First-principles data

With AM05, we obtain for TiGe in F-43m (on the lattice of SnGe) a computed band-gap energy of 0.4 eV.
With DFT-r2SCAN, we obtain for orthorhombic GeSi2N4 in Imma ((001) in-plane biaxial strain of +1.6%) a minimum optical phonon frequency ω_min at the Γ point (imaginary modes negative) of 179.4 cm^-1.
Calculations on triclinic MnCuO2 in P-1 (P = 2.5 GPa) with LDA+U yield a largest atomic spin magnetic moment of 3.715 μ_B. In the lab, MnCuO2 (triclinic low-temperature crednerite (C-1 setting), P-1) at ambient pressure shows an ordered moment of 3.03 μB (for Mn, 4 K, neutron powder diffraction).
With GFN1-xTB (tight binding), we obtain for monoclinic GeCSi10 in Cm (strained +3.38% in shear between [010] and [001]) a strain energy per atom of 2.626 meV per atom and a τ of 1.219 GPa.
With PET-OMAD-S (machine-learned potential), we obtain for rhombohedral Nb2AgLiO6 in R3 ((0001) in-plane biaxial strain of +3.6%) a volume per atom of 13 Å^3/atom.
Calculations on monoclinic Ni2PdPt in C2/m with SevenNet-0 (machine-learned potential) yield a formation energy from the elements of 0.0 eV/atom.
With PBE+D3(BJ), we obtain for tetragonal SnO a lattice parameter along the a axis of 3.838 Å, a c-axis length of 4.746 Å, a mass per unit volume of 6.400 g cm⁻³, a mean NN distance of 2.243 Å, a shortest O–neighbor distance in the first coordination shell of 2.243 Å and a first-shell O bond distance (max.) of 2.243 Å. When it is measured, a = 3.799, c = 4.841 Å (diffraction) and the density is 6.45 g/cm³ (given as specific gravity).
With CHGNet 0.3.0 (machine-learned potential), we obtain for rhombohedral LaSbSc2O6 in R32 (remark: without LO-TO splitting) an ω_max(Γ) of 653 cm^-1.